Zr5Cr (space group P4/mmm)
functional: PET-OMat-S (machine-learned potential)
bulk modulus: 88 GPa

CrCdInF6 (space group P312)
functional: PET-OMat-S (machine-learned potential)
bulk modulus: 30 GPa

B2 YZn (space group Pm3̄m)
functional: GGA-PBEsol
bulk modulus: 66 GPa
experimental value: bulk modulus 64.2 GPa (single crystal, from single-crystal elastic constants)

ordered Sn₂Te₀.₅S₂.₅ (space group Cm)
functional: r²SCAN+rVV10
bulk modulus: 35 GPa

ordered PdAl₀.₅In₁.₅ (space group Pn3̄m)
functional: r2SCAN meta-GGA
bulk modulus: 96 GPa

InAlO₃ (space group R32)
functional: PET-MAD-S 1.6+D3(BJ) (machine-learned potential)
bulk modulus: 212 GPa

YCu₃Al₂ (space group P6/mmm)
functional: PET-OMat-S (machine-learned potential)
bulk modulus: 96 GPa

CoPd₇ (space group I4/mmm)
functional: GGA-PBEsol
bulk modulus: 204 GPa

In₃P₂Sb (space group Imm2)
functional: PET-MAD-S 1.6 (machine-learned potential)
bulk modulus: 56 GPa

Li₂BaTiO₄ (space group I4̄2m)
functional: GGA-PBEsol
bulk modulus: 81 GPa

Sr₄HfGe₃O₁₂ (space group P1̄)
functional: r2SCAN meta-GGA
bulk modulus: 183 GPa

Mg₂NbO₃ (space group C2/m)
functional: CHGNet 0.3.0 (machine-learned potential)
bulk modulus: 200 GPa

Sc₂NbB₆ (space group P6/mmm)
functional: r2SCAN meta-GGA
bulk modulus: 230 GPa

BAl3P3As (space group P3m1)
functional: SevenNet-l3i5 (machine-learned potential)
bulk modulus: 80 GPa

Ag₃AuCu₂Sn₂ (space group Amm2)
functional: GGA-PBEsol
bulk modulus: 109 GPa

cubic TiS₂
functional: GGA-PBEsol
bulk modulus: 53 GPa
experimental value: TiS2 (P-3m1): bulk modulus 45.9 GPa (by x-ray diffraction under pressure)

CsIrTe₂ (space group P3̄m1)
functional: SevenNet-l3i5 (machine-learned potential)
bulk modulus: 41 GPa

ordered CaMgSn₀.₅Ge₀.₅ (space group Imma)
functional: MACE-MPA-0 (machine-learned potential)
bulk modulus: 42 GPa

Ti₃InB (space group Pm3̄m)
functional: HSE12
bulk modulus: 146 GPa

Y3LuNi4Sb4 (space group P-43m)
functional: GGA-PBEsol
bulk modulus: 103 GPa

LaAuNiZn (space group R3m)
functional: PET-OMat-S (machine-learned potential)
bulk modulus: 77 GPa

ordered Ge₀.₂Si₀.₈C (space group Imm2)
functional: PET-OMAD-S (machine-learned potential)
bulk modulus: 206 GPa

WMoSi2C4 (space group P3m1)
functional: PET-OMat-S (machine-learned potential)
bulk modulus: 214 GPa

Bi₄Sb₂Se₃ (space group P3̄m1)
functional: PET-MAD-S 1.6+D3(BJ) (machine-learned potential)
bulk modulus: 45 GPa